BiSbSeTe$_{2}$ (R$\bar{3}$m, No. 166), two-dimensional (2D) nanosheet, 1L by r2SCAN+D3(BJ) (remark: doubtful) → EA 4.3 eV
Y$_{2}$OS$_{2}$ (001) surface (P2$_{1}$/c, No. 14), 10.1-Å-thick slab by HSE03 → EA 3.2 eV
AlSiO$_{3}$, (10$\bar{1}$0)-oriented slab, film thickness ~8 Å, plane indexed on the ordered lattice, Se replacing the outermost O atoms by mBEEF → EA 2.6 eV
GdSI, P substituting for S in a sheet, 1 in 12 by r2SCAN → EA 5.9 eV
hafnium tin sulfide HfSn$_{2}$S$_{6}$ (P$\bar{3}$1m, No. 162), two-dimensional (2D) nanosheet, 1L by HSE06+D3 → EA 5.5 eV
BaO (baria) (P6$_{3}$/mmc, No. 194), (10$\bar{1}$0) slab, 3.9-Å-thick slab by HSEsol → EA 0.9 eV; vs experiment: BaO (Fm-3m): electron affinity 0.57 eV (powder, quoted from Tsou and Hensley)
yttrium nickel bromide Y$_{6}$NiBr$_{10}$ (P$\bar{1}$, No. 2), (001) slab, 8.3-Å-thick slab by MS-B86bl → EA 3.0 eV
KP (potassium monophosphide) (P2$_{1}$2$_{1}$2$_{1}$, No. 19), (100) slab, 9.0-Å-thick slab by PBEsol → EA 2.4 eV
potassium rhodium selenide KRhSe$_{2}$ (P$\bar{3}$m1, No. 164), (10$\bar{1}$0) slab, 16.5-Å-thick slab by HISS+SOC → EA 2.3 eV
KAuI$_{4}$ (potassium tetraiodoaurate(III)) (P2$_{1}$/c, No. 14), (001) slab, 20.3-Å-thick slab by r2SCAN → EA 5.1 eV
sodium gold selenide NaAuSe$_{2}$ (P2$_{1}$/c, No. 14), (010) slab, 12.5-Å-thick slab by vdW-DF-cx → EA 4.7 eV
GaTaO4 (I41md), (110) surface, 11.6 Å film by LDA → EA 5.7 eV
lead tantalum ruthenium oxide Pb$_{2}$TaRuO$_{6}$ (R$\bar{3}$, No. 148), (11$\bar{2}$0) slab, 8.5-Å-thick slab by HSE06 → EA 3.8 eV
BiAlO3 (Pcca), (001) surface, 19.6 Å film by WC → EA 3.6 eV
vanadium tantalum oxide VTaO$_{4}$ (P2$_{1}$/c, No. 14), (010) slab, 9.4-Å-thick slab by HSE06 → EA 4.5 eV
HfS$_{2}$ (hafnium(IV) sulfide) (R$\bar{3}$m, No. 166), two-dimensional (2D) nanosheet, number of layers: 3 by LDA → EA 5.5 eV
RbO$_{4}$I (001) surface (I4$_{1}$/a, No. 88), 6.5-Å-thick slab by BLYP → EA 4.5 eV
BaO$_{6}$Cl$_{2}$ (010) surface (Fdd2, No. 43), 13.3-Å-thick slab by PBEsol → EA 2.1 eV
Ag$_{3}$AsS$_{4}$ (silver tetrathioarsenate) (Pmn2$_{1}$, No. 31), (100) slab, 7.7-Å-thick slab by MS0 → EA 4.0 eV
In$_{3}$PAs$_{2}$ (100) surface (I$\bar{4}$m2, No. 119), 4.3-Å-thick slab by r2SCAN → EA 3.5 eV
Bi$_{2}$Sb$_{4}$S$_{4}$Te$_{5}$, two-dimensional (2D) nanosheet by r2SCAN → EA 4.5 eV
LaPSe (Pnma), (110) surface, 10.3 Å film by LDA → EA 3.6 eV
ScO$_{2}$ (scandium dioxide) (C2/m, No. 12), (010) slab, 6.7-Å-thick slab by PBEsol → EA 1.8 eV
rubidium osmium oxide Rb$_{2}$OsO$_{4}$ (I$\bar{4}$2m, No. 121), (101) slab, 10.2-Å-thick slab by HSE06 → EA 2.5 eV